According to PBEsol, orthorhombic lithium metagermanate (Li2GeO3) (space group Cmc21) has a cell length a of 9.616 angstrom, a b of 5.464 angstrom, a c lattice constant of 4.852 angstrom, a density ρ of 3.505 g/cm³, a mean distance to the closest neighbouring atom of 1.809 angstrom and a mean interatomic distance between germanium and its 4 nearest neighbouring atoms of 1.776 angstrom. Experimentally, Li2GeO3 (Cmc21) has a = 9.634, b = 5.481, c = 4.843 Å (diffraction, on the paper's own axes) and a density of 3.53 g/cm³ (orthorhombic). According to PBEsol, the orthorhombic La2Co3 (110) surface (space group Cmce) (4.3 Å film) has a mean distance to the closest neighbouring atom of 2.551 angstrom, a slab thickness d between the centres of the outermost atoms of 3.236 angstrom and a shortest nearest-neighbor distance of 2.354 angstrom. According to r²SCAN, the α-molybdenum diboride (10-11) surface (space group P6/mmm) (6.1 Å film) has a WF of 4.7 eV. At the PBEsol level, the (010) surface of monoclinic dialuminum triselenide (Al2Se3) (space group Cc) (10.0 Å film) shows a surface energy per unit area of 0.4 J m⁻². At the PBEsol level, orthorhombic Fe3PdPt3Ni5 (space group Pmmm) shows a N(E) within ~0.4 eV of E_F of 0.950 states/eV per atom, a spin polarization near E_F of -50.11 % and a largest on-site spin moment of 3.064 Bohr magnetons. According to PBE+D3(BJ), Al substituting for Sn in alpha-SnO (space group P4/nmm) (under -0.75% of biaxial strain in the (001) plane, 1 in 16) has a cell length a of 3.808 angstrom, a c lattice constant of 4.689 angstrom, an average nearest-neighbor distance at the 4-coordinate dopant site of 1.829 angstrom and a per-atom volume change ΔV/V_0 of -1.890 %. At the RPBE level, double perovskite Cs2AgInBr6 (space group Fm-3m) shows a formation energy from the elements of -1.4 eV per atom. At the PET-MAD-S 1.6 (machine-learned potential) level, orthorhombic NbWO4 (space group Cmmm) shows a lowest zone-center optical phonon frequency (negative if imaginary) of 109.0 cm-1. At the r²SCAN level, an isolated sheet of rhombohedral ordered In0.5Ga0.5Se0.5Te0.5 (space group R3m) (2 layers) (remark: doubtful) shows an IP of 5.9 eV. At the PET-OMat-S+D3(BJ) (machine-learned potential) level, W2S3Se (space group Cm) shows a cell volume per atom of 18 Å³/atom. According to PBEsol, orthorhombic TiNbO4 (space group Cmmm) has a N(E) within ~0.2 eV of E_F of 0.575 states/eV per atom. According to SCAN, tetragonal Co2NiRuSi8 (space group I4/mmm) has a calculated band gap of 0.0 eV. According to PBEsol, the (11-20) surface of hexagonal titanium(III) phosphide (TiP) (space group P63/mmc) (3.5 Å film) has a N(E) within ~0.2 eV of E_F of 0.578 states/eV per atom. At the PBEsol level, rhombohedral scandium orthoaluminate (ScAlO3) (space group R3c) shows a static relative permittivity of 15. At the PBE+D3(BJ) level, a neutral sulfur vacancy (V_S) (site 1 of 2) in 4H-stannic sulfide (24-atom cell, S-rich) shows a formation enthalpy of 1.8 eV. According to SevenNet-0 (machine-learned potential), a neutral fluorine vacancy (V_F) in trigonal rubidium hexafluorostannate(IV) (Rb2SnF6) (space group P-3) (27-atom cell, from the pure elements) has a formation enthalpy of 3.9 eV. At the r2SCAN+D4 level, monoclinic Tl3Al3Se5Te (space group Cm) shows a cell volume per atom of 29 Å³/atom. According to PBE, the (100) surface of TiVGeSi3 (space group C2) (8.3 Å film) has a calculated band gap of 0.0 eV. According to LDA, trigonal Rb4WSeO6 (space group P3) (remark: doubtful) has an average electron effective mass of 6.63 m0. According to MACE-MPA-0 (machine-learned potential), the tetragonal InGa2P2Sb (100) surface (space group I-4m2) (6.2 Å film) has a surface energy per unit area of 0.5 J m⁻². At the PBEsol level, an indium-on-silicon substitution (In_Si) in monoclinic ordered NiGe0.5Si0.5 (space group P21/m) (1 in 8) shows a cell length a of 5.302 angstrom, a b of 3.359 angstrom, a c lattice constant of 5.725 angstrom, an average nearest-neighbor distance at the 6-coordinate dopant site of 2.519 angstrom and a per-atom volume change ΔV/V_0 of 2.267 %. At the LDA level, monoclinic ordered Ta0.6Nb0.4C (space group C2/m) shows a N(E) within ~0.4 eV of E_F of 0.343 states/eV per atom. According to LDA, the (11-20) surface of HfMoCN (space group P3m1) (4.4 Å film) has a N(E) within ~0.2 eV of E_F of 0.764 states/eV per atom. At the PBEsol level, a germanium-on-arsenic substitution (Ge_As) in hexagonal K5AuAs2 (space group P63/mmc) (1 in 8) shows a cell length a of 5.696 angstrom, a c lattice constant of 19.26 angstrom, a mean nearest-neighbor distance d_NN of the dopant site of 2.461 angstrom and a per-atom volume change ΔV/V_0 of 0.911 %. At the LDA level, trigonal CaFCl (space group P3m1) shows a calculated band gap of 4.5 eV. At the PBEsol level, orthorhombic ordered AgInTe0.5Se1.5 (space group Fmm2) shows a density ρ of 5.878 g/cm³, a mean distance to the closest neighbouring atom of 2.622 angstrom, a cell length a of 8.488 angstrom, a b of 8.652 angstrom, a c lattice constant of 12.46 angstrom and a mean interatomic distance between tellurium and its 4 nearest neighbouring atoms of 2.762 angstrom. At the r2SCAN+rVV10 level, monoclinic ZrPtS2Se2 (space group Pm) shows a calculated band gap of 0.6 eV. According to PBEsol, the antifluorite dilithium selenide (111) surface (13.7 Å film) has an IP of 4.5 eV. According to PBE+D3(BJ), orthorhombic Ni2PClBr2 (space group Pmm2) has a formation energy from the elements of -0.4 eV per atom. At the PBEsol level, tetragonal CaH2GeO4 (space group I-42d) shows a hole effective mass (harmonic mean over directions) of 2.567 m0. According to PET-OMat-S (machine-learned potential), a neutral sulfur vacancy (V_S) in a sheet of niobium(IV) sulfide (NbS2) (36-atom cell, S-rich) has a formation enthalpy of 2.0 eV. According to r2SCAN+D3(BJ), the rhombohedral BeSiP2 (11-20) surface (space group R3m) (5.4 Å film) (remark: doubtful: it includes the strain energy of another functional's geometry) has a surface energy per unit area of 1.3 J m⁻².